Simulation summary

compound & symmetry & case & experimental value & functional & mean atomic volume [Å³ per atom] \\
\hline
orthorhombic PtPd3 intermetallic & Pmm2 & - & - & EAM (force field) & 15 \\
rhombohedral hafnium vanadium carbide HfV2C2 & R-3m & - & - & r2SCAN+SOC & 12 \\
PdNiGe & P4/nmm & +1% uniaxial strain along [001] & - & HSE06 & 13 \\
ScZrRuCu & Imm2 & - & - & r2SCAN & 17 \\
delafossite CuGaO2 & R-3m & - & volume = 11.32 Å³/atom (diffraction) & r2SCAN+rVV10 & 11 \\
Co4FeRu3 & Im-3m & - & - & HSE06 & 13 \\
CaSnTe2 & C2/m & - & - & r2SCANh+SOC & 32 \\
hexagonal Zn3Ag intermetallic & P-6m2 & - & - & r2SCAN+rVV10 & 15 \\